Calculations on monoclinic Sn<sub>3</sub>AuCuAg<sub>2</sub>Pd<sub>5</sub> in Cm with PET-MAD-S 1.6 (machine-learned potential) yield a G<sub>Hill</sub> of 23.50 GPa, a Young's modulus (Voigt–Reuss–Hill average) of 65.70 GPa, a Γ-point frequency of the computational cell's topmost phonon branch of 179.1 cm-1, an alloy formation enthalpy from the Imm2 parent compounds Pd<sub>5</sub>Ag<sub>2</sub>Cu<sub>2</sub>Sn<sub>3</sub> and Pd<sub>5</sub>Ag<sub>2</sub>Au<sub>2</sub>Sn<sub>3</sub> of 0.992 meV per atom, a ν (Hill average) of 0.398 and a v<sub>L</sub> (polycrystal) of 3.514 km s⁻¹.
With BEEF-vdW, we obtain for a Cd<sub>Si</sub> center in ilmenite-type ZnSiO<sub>3</sub> (1 in 14) a net spin magnetic moment per cell of 1.998 μB and a largest atomic spin magnetic moment of 0.194 μB.
Calculations on La2Fe2P2N in C2/m with DFT (r2SCAN) yield an electronic DOS in a window of about ±0.2 eV centered on the Fermi energy of 0.683 states/eV per atom.
With hybrid DFT (HSE06), we obtain for a neutral Mo<sub>Bi</sub> center in rhombohedral BiMoF<sub>6</sub> in R-3 (32-atom cell, from the pure elements) (remark: doubtful: it includes the strain energy of another functional's geometry) a formation energy E<sub>f</sub> of -0.35 eV.
Calculations on hexagonal InNi<sub>3</sub> in P6<sub>3</sub>/mmc with r2SCAN+rVV10 yield an electronic DOS in a window of about ±0.4 eV centered on the Fermi energy of 0.832 states/eV per atom, a spin polarization near the Fermi level of -42.74 % and a largest atomic spin magnetic moment of 0.306 μB.
Calculations on Zn2AlNO2 in Cmc21 with WC yield a direction-averaged hole mass m<sub>h</sub> (harmonic mean) of 0.956 mₑ.
Experimentally, SnZnO3 (R-3) has a band gap of 3.7 eV (powder, optical absorption). Calculations on ilmenite SnZnO<sub>3</sub> with GW (G0W0 from r2SCAN) yield a calculated maximum gap around the Fermi energy of 3.534 eV and a calculated E<sub>gap</sub> (HOMO-LUMO) of 3.534 eV.
Calculations on LaBiFe2O6 in R32 with MACE-MPA-0 (machine-learned potential) yield an average volume per atom of 12.5 Å³ per atom.
Calculations on triclinic Cd<sub>4</sub>As<sub>7</sub>P in P1 with hybrid DFT (HSE06) yield a mean As–neighbor distance (2 nearest neighbors) of 2.402 Å.
With r2SCAN+SOC, we obtain for a neutral v<sub>F</sub> center in cubic HgFr<sub>2</sub>F<sub>6</sub> in Fm-3m (36-atom cell) (remark: doubtful: the average over energy may be far from the value at the Fermi level itself, and can even change the other way) an electronic DOS in a window of about ±0.4 eV centered on the Fermi energy of 0.590 states/eV per atom.
Calculations on the (101) surface plane of cubic Ti<sub>6</sub>CSb<sub>2</sub> in Fm-3m (9.6 Å film) with HISS yield an electronic DOS in a window of about ±0.2 eV centered on the Fermi energy of 0.672 states/eV per atom.
With DFT (PBEsol), we obtain for a neutral v<sub>Ta</sub> center (next to 12 Ta and 2 Zn) in tetragonal ZnTa<sub>8</sub> in I4/mmm (27-atom cell, Zn-rich) a formation energy E<sub>f</sub> of 3.07 eV.
With DFT (PBEsol), we obtain for rhombohedral IrBa<sub>4</sub>S<sub>6</sub> in R-3c a ΔH<sub>f</sub> of -1.63 eV atom⁻¹.
With WC, we obtain for monoclinic SnNiCu<sub>2</sub>O<sub>4</sub> in P2/m a largest atomic spin magnetic moment of 1.538 μB.
With DFT (PBEsol), we obtain for a Ru<sub>Fe</sub> center in L12 Fe<sub>3</sub>Ge (1 in 24) (remark: doubtful) a net spin magnetic moment per cell of 49.4 μB.
With hybrid DFT (HSE06), we obtain for the (001) surface plane of tetragonal Sr<sub>2</sub>OPo in P4/nmm (9.5 Å film) an E<sub>surf</sub> of 0.23 J/m^2.